First-principles data

Q: What does PBEsol give for LiFeP [P4/nmm]?
A: The atomic volume is 12.9 Å³/atom.

Task: estimate the r2SCAN result for Rh6Al19 [C2/m].
Answer: atomic volume 15.7 Å³/atom

Q: What does r2SCAN give for Er2Ni5B4 [C2/m]?
A: The atomic volume is 11.6 Å³/atom.

Task: estimate the r2SCAN+rVV10 result for In2S3 [R-3c].
Answer: atomic volume 22.1 Å³/atom
Measurements on it find a volume of 21.83 Å³/atom (diffraction).

Task: estimate the r2SCAN result for Ni3Pt13 [Amm2].
Answer: atomic volume 14.6 Å³/atom

Q: What does r2SCAN+rVV10 give for Sr₁₁Sb₁₀ [Immm]?
A: The atomic volume is 34.0 Å³/atom.
As measured, Sr11Sb10 (I4/mmm) has a volume of 33.36 Å³/atom (130 K, diffraction).

Q: What does r2SCANh give for Mg₂₅Zn₇S₃₂ [P-43m] (no spin)?
A: The atomic volume is 22.0 Å³/atom.

Task: estimate the vdW-DF3-opt2 result for Ta₂Te₃ [C2/m].
Answer: atomic volume 26.1 Å³/atom
Measurements on it find a volume of 25.83 Å³/atom (diffraction).

Task: estimate the r2SCAN result for CaMg5O6 [C2/m].
Answer: atomic volume 10.0 Å³/atom

Q: What does r2SCANh give for Mg4Hg3ZnSi8P16 [I-4]?
A: The atomic volume is 20.6 Å³/atom.

Task: estimate the r2SCAN result for Cs₂LiVO₄ [Cmc2₁].
Answer: atomic volume 18.9 Å³/atom
In the lab, it shows a volume of 19.02 Å³/atom (diffraction).

Q: What does r2SCAN+rVV10 give for Ag₂GaBSe₄ [I-4]?
A: The atomic volume is 21.6 Å³/atom.

Q: What does r2SCAN+rVV10 give for Na₂PdF₅ [P2₁/c]?
A: The atomic volume is 13.1 Å³/atom.

Q: What does r2SCAN+rVV10 give for LuB₄ [P4/mbm] (no spin)?
A: The atomic volume is 9.7 Å³/atom.

Q: What does r2SCAN give for V2WMo [Fm-3m]?
A: The atomic volume is 14.3 Å³/atom.

Task: estimate the vdW-DF3-opt2 result for La2PI2 [P-3m1].
Answer: atomic volume 34.6 Å³/atom